Computed values

We ran PET-OMat-S (machine-learned potential) on low clinoenstatite magnesium metasilicate (uniaxial [100] strain of +2.4%) and found that its volume is 11 Å³ per atom. In the lab, unstrained MgSiO3 (P21/c) shows a volume of 10.45 Å³/atom (diffraction).